Calculated properties

CaGa₂PdPt (I-4m2) / PET-OMat-S (machine-learned potential) / average volume per atom: 19 A^3/atom
CrIn₂N₃Y₆ (C2/m) / DFT-r2SCAN / average volume per atom: 21 A^3/atom
AgCsMgS₂ (Cmme), biaxially strained by +3% in the (010) plane / HISS+SOC / average volume per atom: 29 A^3/atom
MgNiPdSc (F-43m) / r2SCAN+rVV10 / average volume per atom: 16 A^3/atom
B2 RhTi / DFT-PBEsol / average volume per atom: 14 A^3/atom; vs experimental value: RhTi (P4/mmm): volume = 14.95 Å³/atom (diffraction)
ordered Hf₀.₅Ti₀.₅Se₂ (P2/m) / rVV10 / average volume per atom: 24 A^3/atom
ordered MgSn₂S₂.₅Se₀.₅ (Pmm2) / DFT-r2SCAN / average volume per atom: 23 A^3/atom
CuKTe (Cmcm) / AM05 / average volume per atom: 42 A^3/atom; vs experimental value: CuKTe (P63/mmc): volume = 28.57 Å³/atom (diffraction)
Fe₃MoSi₂ (P4/mmm), [001] axis strained uniaxially by -0.8% / vdW-DF-C09 / average volume per atom: 11 A^3/atom
K2TeO4 (I4/mmm) / DFT-r2SCAN / average volume per atom: 15 A^3/atom; vs experimental value: K2TeO4 (Pnma): volume = 18.52 Å³/atom (diffraction)
Cd₂O₃Sr (P-3m1) / PET-OMAD-S (machine-learned potential) / average volume per atom: 14 A^3/atom
ordered AlP₀.₂₅As₀.₇₅ (Pm) / DFT-PBEsol / average volume per atom: 22 A^3/atom
In3GaAlN5 (Cm) / PET-OMat-S+D3(BJ) (machine-learned potential) / average volume per atom: 14 A^3/atom
calcium ferrate(VI) (I4₁/a) / SevenNet-0 (machine-learned potential) / average volume per atom: 12 A^3/atom
CoMnNiPt (Pmmm), biaxially strained by -0.75% in the (001) plane / MACE-MPA-0 (machine-learned potential) / average volume per atom: 13 A^3/atom
Bi3SbS4Br4 (P1) / HSE06+D3(BJ) / average volume per atom: 26 A^3/atom